Computed values

| compound | space group | method | remark | volume [Å³/atom] | expt. |
|---|---|---|---|---|---|
| HfSnSiGeO₈ | Imm2, No. 44 | DFT (PBEsol) | - | 10.4 | - |
| rhombohedral indium oxide | - | DFT (PBEsol) | - | 12.7 | volume 12.61 Å³/atom (diffraction) |
| In₃P₂As | P3m1, No. 156 | PET-OMAD-S+D3(BJ) (machine-learned potential) | - | 25.6 | - |
| KZnSb | P-6m2, No. 187 | revPBE+D3(BJ) | - | 30.6 | KZnSb (P63/mmc): volume 31.24 Å³/atom (diffraction) |
| Cs₂Pb₂Br₃Cl₃ | Fmmm, No. 69 | DFT (PBEsol) | - | 37.8 | - |
| AgPtGa8 | C222 | PET-OMat-S (machine-learned potential) | - | 18.9 | - |
| MnCoSi | Pnma, No. 62 | PET-OMat-S (machine-learned potential) | - | 11.9 | volume 12.27 Å³/atom (diffraction) |
| BiSbAsPO₈ | Pm, No. 6 | SevenNet-l3i5 (machine-learned potential) | - | 14.9 | - |
| NaAgH₂O₂ | C2, No. 5 | DFT (LDA) | doubtful: it relaxed to a cell whose proportions differ from the given one's by over 8% | 9.7 | - |
| beta-PbO | Pbcm | DFT (LDA) | - | 18.2 | volume 19.22 Å³/atom (diffraction) |
| SiGe | Pm | PET-MAD-S 1.6 (machine-learned potential) | - | 21.4 | - |
| zinc-blende CdTe | F-43m | DFT (r2SCAN) | - | 35.2 | volume 34.01 Å³/atom (diffraction) |